DFT results

When Cu3SiTe (P2/c) is calculated with r2SCAN, the density ρ is 6.60 g/cm³, the energy relative to competing phases is 43 meV/atom, the cohesion energy is 3.78 eV/atom and the density of states at the Fermi level is 0.24 per eV per atom.
We ran r²SCAN+rVV10 on the (21-30) surface of Cr2VTe3 (P63/mcm) and found that its E_surf is 0.77 J/m².
We ran r²SCAN+rVV10 on orthorhombic CuSnSbS4 (Pnma) and found that its computed Eg (direct) is 0.24 eV.
When Cs2Cr3H10 (C2/m) is calculated with r2SCAN (remark: the magnetic order is undecided), the largest local moment is 2.44 μ_B, the net magnetization is 0.22 T, the spin polarization ratio at the Fermi energy (absolute value) is 92 % and the FM stabilisation energy against the most favourable competing order is -62 meV per magnetic atom.
We ran r2SCAN on monoclinic LaTiAg6 (C2/m) and found that its total magnetic moment per atom is 0.00 μ_B/atom.
We ran r²SCAN+rVV10 on hexagonal Y2ZrGeTe6 (P63/mcm) and found that its heat of formation is -1.04 eV/atom.
When orthorhombic Zr4O (Cmce) is calculated with r2SCAN, the shear elastic modulus is 58 GPa and the Young's modulus (Y) is 151 GPa.
We ran r²SCAN+U on MnIn2GaO6 (P-6m2) and found that its spin-spiral energy gain over the lowest collinear state is 6.6 meV per magnetic atom, its spin-spiral rotation angle per unit length is 714 ° per nm, its pitch length of the magnetic spiral is 5 Å and its spin-spiral turn angle between the closest neighbors that turn, measured from collinear alignment is 60 deg.
When Ba3MgO4 (Pmc21) is calculated with r2SCAN, the total magnetic moment per atom is 0.00 μ_B/atom.
We ran r²SCAN+rVV10 on VP (P-6m2) and found that its total magnetic moment per atom is 0.00 μ_B/atom.
When monoclinic silver antimony sulfide (AgSbS2) (C2/c) is calculated with r2SCAN, the density ρ is 5.45 g/cm³, the energy relative to competing phases is 36 meV/atom and the cohesion energy is 3.06 eV/atom. Experimentally, AgSbS2 (miargyrite, C2/c) has a density of 5.25 g/cm³ (specific gravity of mineral).
We ran r²SCAN+U on tetragonal SrTiO2 (P4/nmm) and found that its total magnetic moment per atom is 0.00 μ_B/atom.
When rhombohedral Mg5Mn3O8 (R-3m) is calculated with r²SCAN+U, the bulk modulus B is 163 GPa.
We ran r2SCAN on Ca2Sb2O7 (P3121) and found that its bulk modulus B is 153 GPa. As measured, Ca2Sb2O7 (Imma) has a bulk modulus of 154.6 GPa (295 K, high-pressure X-ray diffraction to 9.23 GPa).
When hexagonal InMo3S3(10-10) (P63/m) is calculated with r²SCAN+rVV10, the WF is 4.13 eV.
When Ti3VMn2C (Fd-3m) is calculated with PBEsol, the bulk modulus B is 208 GPa.
We ran r2SCAN on tetragonal Li4Hg2O3 (P4/mmm) and found that its density ρ is 6.50 g/cm³, its energy relative to competing phases is 33 meV/atom and its cohesion energy is 3.20 eV/atom.
We ran r²SCAN+rVV10 on BaIn2Sn2Sb2 (R-3m) and found that its cell volume per atom is 35.2 Å³ per atom.
When tetragonal CuSnOF7 (P4mm) is calculated with r²SCAN+rVV10, the cell volume per atom is 13.8 Å³ per atom.
We ran r2SCAN on rhombohedral Fe7CoRh6(14-50) (R-3) and found that its WF is 4.80 eV.
We ran r2SCAN on monoclinic rhodium vanadate (RhVO4) (P2/c) and found that its density ρ is 6.11 g/cm³, its energy relative to competing phases is 38 meV/atom and its cohesion energy is 5.40 eV/atom.
When triplite-type lithium iron fluorosulfate is calculated with r²SCAN+U, the heat of formation is -2.02 eV/atom.
When orthorhombic ZrSnS3 (Pnma) is calculated with r2SCAN, the density ρ is 4.07 g/cm³ and the cohesion energy is 4.85 eV/atom. Experimentally, it has a density of 4.302 g/cm³ (orthorhombic, calculated from X-ray cell).
We ran r2SCAN on cubic LiBeGe14Bi(111) (F-43m) and found that its E_surf is 0.90 J/m².
We ran r2SCAN on monoclinic Sr2Sc2O5 (P21/c) and found that its density ρ is 4.52 g/cm³, its energy relative to competing phases is 24 meV/atom and its cohesion energy is 6.35 eV/atom.
When Heusler Co2FeGe(211) (Fm-3m) is calculated with r2SCAN, the WF is 4.28 eV.
When monoclinic Fe3Cu5 (P21/m) is calculated with r2SCAN, the total magnetic moment per atom is 1.00 μ_B/atom.
When Cs2Ga2(O2)(PO4)2 (P-1) is calculated with r²SCAN+U, the density ρ is 3.77 g/cm³.
We ran r2SCAN on tetragonal La2AgO4(105) (I4/mmm) and found that its E_surf is 0.91 J/m².
We ran r2SCAN on orthorhombic Mn2Ni (Immm) and found that its computed VBM–CBM gap is 0.00 eV.
We ran r2SCAN on cubic Na2OsF7 (Fd-3m) and found that its energy relative to competing phases is 28 meV/atom.
We ran r²SCAN+U on ZrTiO3 (Pbca) and found that its cell volume per atom is 12.0 Å³ per atom.